UIr2Ge2 (space group P4/nmm); r²SCAN; E_f: -0.65 eV per atom
CaCdZn2S4 (space group I-42m); r²SCAN; r2SCAN high-frequency relative permittivity: 4.95
Ho2MnOs3 (space group R-3m); r²SCAN; bandwidth of hyperbolic dispersion: 0.00 eV; C*: 5; CIE L*: 83.3; a* value: 0.00; yellowness (b*): 5; minimum plasma frequency over polarization directions: 2.57 eV
LiAsO3 (space group C2/c); G₀W₀@r2SCAN, with spin-orbit coupling where it matters, at 300 K; G0W0 hole density-of-states effective mass: 13.80 m0
Li5Cu2Fe5O12 (space group C2); r2SCAN+U; maximum local magnetic moment: 3.97 μB; volume magnetization μ_0M: 0.00 T; lowest energy among non-FM spin configurations, referenced to FM: -56 meV per magnetic atom
Ti4VGe3 (space group P6322); r²SCAN; bulk modulus: 145 GPa
PdPt2Sb2 (space group R-3m); r²SCAN; shear modulus μ: 34 GPa; elastic modulus: 93 GPa
CdZn4Te5 (space group I-4), temperature: 300; r²SCAN; lattice thermal conductivity along the c axis at 300 K (BTE, r2SCAN): 7.61 W/mK
ZnIn2GeN4 (space group Pmn2_1), temperature: 900, bands: hse06, carriers: electrons, doping: 19; strained cells' stresses (r2SCAN); longitudinal modulus M passed to AMSET: 254 GPa
YbAgSi (space group P-62m); r²SCAN; V/N: 19.8 Å^3/atom [expt.: volume = 19.04 Å³/atom (diffraction)]
TiFePd6 (space group P4/mmm), (111) facet; r2SCAN+rVV10; workfunction: 4.66 eV
LiAlTe2 (space group I-42d); HSE06; theoretical band gap: 3.12 eV
Ra4Zr3TiO12 (space group P4/mmm), (100) facet; r²SCAN; γ_surf: 1.08 J m-2
Ba4Zr3O10 (space group I4/mmm); r²SCAN; static ε_r: 40.8
Y5Te7 (space group C2/m); r2SCAN+rVV10; V/N: 31.9 Å^3/atom
strontium aluminate (SrAl2O4) (space group P2_1), temperature: 300, mass of: Sr, mass: 40.0; Boltzmann equation in r2SCAN, with Sr's mass set to 40; directionally averaged κ_L at 300 K from the r2SCAN phonon BTE with one element's mass altered: 3.03 W/mK; maximum directional κ_L at 300 K from the r2SCAN phonon Boltzmann transport equation with one element's mass modified: 3.33 W/mK; minimum over directions of the lattice thermal conductivity κ_l at 300 K from r2SCAN Boltzmann transport with mass substitution on one element: 2.78 W/mK; ratio of maximum to minimum directional lattice thermal conductivity at 300 K from the Boltzmann transport equation with r2SCAN and an altered atomic mass for one element: 1.20; r2SCAN BTE isotope-pure κ_ph at T = 300 K, averaged over directions, with one element assigned a different mass: 3.03 W/mK; mean relative phonon linewidth at 300 K (BTE, r2SCAN, one element's mass changed): 2.23 %
CaAs2P (space group P-1); HSE06; theoretical band gap: 0.19 eV
Rb3GaO3 (space group C2/m), (001) facet; r²SCAN; γ_surf: 0.46 J m-2
CsNi4Sb2 (space group R-3m); r²SCAN; shear modulus μ: 15 GPa; elastic modulus: 41 GPa
Ta2GaC MAX phase, gap: HSE06; r2SCAN, with independent particles; thickness giving an optical density (OD) of 3 at a wavelength of 193 nm: 43 nm; index of refraction of the film at 193 nm: 2.14; thin-film extinction coefficient (k) at λ = 193 nm: 2.42
Ru2Al3 (space group P-3m1); r²SCAN; V/N: 15.4 Å^3/atom
Sc2Se2S (space group C2/m); r2SCAN's bands fitted to HSE06's (with spin-orbit coupling); E_CBM − E_VBM of the bands used (HSE06+SOC): 1.41 eV
yttrium orthoaluminate (YAlO3) (space group Pnma); HSE06; theoretical direct band gap: 7.36 eV; theoretical band gap with SOC: 7.34 eV
Ti3ON (space group Imm2), (010) facet; r²SCAN; γ_surf: 1.62 J m-2